optB88-vdW run on orthorhombic strontium zirconium oxide (SrZrO3) in No. 62, Bi_Zr center, substituted fraction x = 1/8 (remark: doubtful: it includes the strain energy of another functional's geometry) finished: substitution energy = 8.91 eV
MGGAC run on PoHgSe2 in C2/m, sheet, 2 layers finished: harmonic average of the effective mass of holes over crystal directions = 0.422 m_0
HSE12 run on triclinic bismuth tantalum oxide (BiTaO4) in No. 2, Na_Ta center (site 1 of 2), substituted fraction x = 1/4 finished: calculated maximum gap around the Fermi energy = 3.184 eV, calculated E_gap (HOMO-LUMO) = 3.184 eV; vs experiment: undoped BiTaO4 (P-1): band gap 3.06 eV (powder, UV-vis diffuse reflectance)
HSE06+D3(BJ) run on triclinic In5Ga3Se4S4 in No. 1, I_Se center (site 2 of 4), substituted fraction x = 1/8 (remark: doubtful: it includes the strain energy of another functional's geometry) finished: substitution energy = 1.66 eV
r2SCAN run on MgCd4S2Se3 in Cm finished: lattice parameter along the a axis = 7.330 Å, cell parameter along the b axis = 4.232 Å, lattice constant c = 17.51 Å
PBEsol run on Sr5Au2Ag in Fmmm finished: lattice parameter along the a axis = 11.67 Å, cell parameter along the b axis = 11.69 Å, lattice constant c = 15.40 Å
HSE06 run on Rb2KRhF6 in Fm-3m finished: lattice parameter along the a axis = 8.971 Å, mass density = 3.928 g/cm^3, average nearest-neighbor distance = 2.269 Å, shortest interatomic contact = 1.974 Å; vs experiment: a = 8.876 Å (elpasolite, powder), density 4.01 g/cm³ (elpasolite, powder)
PET-OMat-S (machine-learned potential) run on tetragonal W8Cr intermetallic in No. 139 finished: softest optical mode frequency at q = 0 (negative if unstable) = 116.4 cm⁻¹
MACE-MPA-0 (machine-learned potential) run on BaPt4Si4 in I4/m finished: GH = 58.18 GPa, Hill-averaged Young's modulus = 153.0 GPa, c11 = 198.5 GPa, c12 = 98.02 GPa, c13 = 91.50 GPa, c33 = 293.4 GPa
LDA run on trigonal tantalum platinum selenide (TaPt3Se8) in No. 164, V_Se^0 center (site 2 of 4), supercell size: 36 atoms, reference: pure elements (remark: doubtful: it includes the strain energy of another functional's geometry) finished: E_f = 2.31 eV
r2SCAN+rVV10 run on orthorhombic cesium nickel sulfide (Cs2Ni3S4) in No. 69, (110) slab, thickness t = 10.1 Å finished: maximum local spin moment = 0.731 μ_B
r2SCAN run on (11-20)-oriented rhombohedral InGa3AsSb3 surface in No. 160, thickness t = 6.5 Å finished: specific surface energy = 0.51 J/m2
r2SCAN+SOC run on hexagonal Ti5Si3, Ag_Si center, substituted fraction x = 1/12 (remark: doubtful: it includes the strain energy of another functional's geometry) finished: substitution energy = 2.99 eV
EAM (force field) run on tetragonal Pt4Au intermetallic in No. 87 finished: mean atomic volume = 16.0 Å^3/atom
r2SCAN run on YbPdPb in P-62m, Au substituting for Pd (next to 3 Pb and 6 Yb), 5.56% Au (remark: doubtful: the average over energy may be far from the value at the Fermi level itself, and can even change the other way) finished: electronic density of states near the Fermi level (within about 0.4 eV) = 4.327 states/eV per atom
HSE06 run on Rb2BaCd2Se4 in C2/m finished: average nearest-neighbor distance for selenium atoms = 2.669 Å
PBEsol run on monoclinic Ge5Si3C6 in No. 8, Sb_Ge center (site 4 of 5), substituted fraction x = 1/15 finished: lattice parameter along the a axis = 5.567 Å, cell parameter along the b axis = 3.214 Å, lattice constant c = 20.06 Å, average bond length at the dopant site (3 nearest neighbors) = 2.142 Å, volumetric strain based on volume per atom = 1.392 %
HSE06 run on orthorhombic KRbTiBrCl5 in No. 44 finished: calculated band-gap energy = 3.16 eV
PET-OMat-S (machine-learned potential) run on cubic Rh3Ga intermetallic in No. 221, (111) slab, thickness t = 13.1 Å finished: specific surface energy = 1.53 J/m2
PBEsol run on hexagonal hafnium sulfide (Hf2S) in No. 194, Mo_Hf center, substituted fraction x = 1/16 finished: substitution energy = 1.80 eV
r2SCAN run on alpha-NiMoO4, Mg_Mo center (site 1 of 2), substituted fraction x = 1/4 finished: total spin magnetic moment of the cell = 6 μ_B, maximum local spin moment = 1.629 μ_B
PBEsol run on BeZnSe2, (010) film, about 8 Å thick ({110} on the underlying cubic axes) finished: calculated direct band gap = 2.603 eV
rev-vdW-DF2 run on Ba3Al2Sn2 intermetallic, slab cut parallel to the (100) plane, film thickness ~11 Å finished: electronic density of states near the Fermi level (within about 0.2 eV) = 0.939 states/eV per atom
LDA run on tetragonal SrMgPd2Ga intermetallic in No. 119, (100) slab, thickness t = 6.3 Å finished: electronic density of states near the Fermi level (within about 0.2 eV) = 0.500 states/eV per atom
r2SCAN run on hexagonal BaLaAu4 intermetallic in No. 191, (11-20) slab, thickness t = 4.8 Å (remark: doubtful) finished: electronic density of states near the Fermi level (within about 0.2 eV) = 0.441 states/eV per atom
HSE06 run on rhombohedral SnGe3Si10 in No. 160, Sb_Ge center (site 2 of 3), substituted fraction x = 1/9 finished: electronic density of states near the Fermi level (within about 0.4 eV) = 0.142 states/eV per atom
r2SCAN run on tetragonal titanium molybdenum tungsten oxide (TiMoWO9) in No. 99 (remark: doubtful: two programs disagree under PBEsol) finished: electronic density of states near the Fermi level (within about 0.4 eV) = 0.301 states/eV per atom
MACE-MPA-0+D3(BJ) (machine-learned potential) run on orthorhombic gallium aluminum phosphide (GaAl2P3) in No. 20, (110) slab, thickness t = 10.4 Å finished: specific surface energy = 1.77 J/m2
HSE06 run on orthorhombic Mg2AgGaSe2S2 in No. 42 finished: onset of the high-absorption region (α ≥ 10/μm) = 3.954 eV, optical reflectivity at a wavelength of 589 nm = 15.53 %, refractive index n (λ = 589 nm) = 2.301, Im(ñ) at 589 nm = 0.000, refractive index n (λ = 193 nm) = 2.657, Im(ñ) at 193 nm = 1.096
HSE06 run on orthorhombic CN in No. 58, Zn_C center, substituted fraction x = 1/16 finished: calculated maximum gap around the Fermi energy = 2.561 eV, calculated E_gap (HOMO-LUMO) = 2.561 eV
r2SCAN run on CrB-type NbB in Cmcm, S substituting for B, 1 in 14 finished: electronic density of states near the Fermi level (within about 0.4 eV) = 0.305 states/eV per atom
LAK run on rhombohedral YPt4Ga2Al intermetallic in No. 166, In_Al center, substituted fraction x = 1/4 finished: electronic density of states near the Fermi level (within about 0.4 eV) = 0.258 states/eV per atom